First-principles data

## orthorhombic Rb-Li-Bi compound Rb2LiBi (Cmcm)
PET-OMat-S (machine-learned potential) results
formation energy per atom: -0.39 eV per atom

## La2PdZnAs2O2 (P-4m2), -0.8% uniaxial strain along [100]
PBEsol results
near-Fermi-level density of states (DOS, window half-width ≈ 0.2 eV): 0.440 states/eV per atom
strain energy per atom: 0.366 meV per atom
stress along the uniaxial loading direction (positive for tension): -0.788 GPa

## cubic triiron aluminide (Fm-3m)
PBEsol results
V/N: 11.3 Å3/atom

## monoclinic Al2Cd4AsPN8 (Pm)
PBEsol results
V/N: 12.4 Å3/atom

## rock-salt barium monoselenide (Fm-3m)
PBEsol results
V/N: 35.1 Å3/atom
experiment: volume = 35.94 Å³/atom (diffraction)

## rhombohedral hafnium indium nitride (Hf2InN) (R-3m)
r2SCAN+SOC results
formation energy per atom: -1.09 eV per atom

## hexagonal cesium rubidium lanthanum oxide (CsRbLa2O4) (P-6m2), +3% isotropic strain within the (0001) plane
r²SCAN results
V/N: 21.3 Å3/atom

## rhombohedral potassium indium oxide (KInO2) (R3m)
optB86b-vdW results
V/N: 14.7 Å3/atom

## orthorhombic Cd5S2Te3 (Imm2)
PBEsol+D3(BJ) results
calculated direct band gap: 0.235 eV

## monoclinic potassium thallium fluoride (KTl3F4) (Pm)
r²SCAN results
V/N: 21.2 Å3/atom

## rhombohedral barium magnesium selenide (BaMgSe2) (R3m)
PBEsol results
formation energy per atom: -1.54 eV per atom

## rhombohedral copper aluminium ditelluride (R3m), uniaxial strain ∥ [1-100]: +1.5%
rev-vdW-DF2 results
near-Fermi-level density of states (DOS, window half-width ≈ 0.2 eV): 0.101 states/eV per atom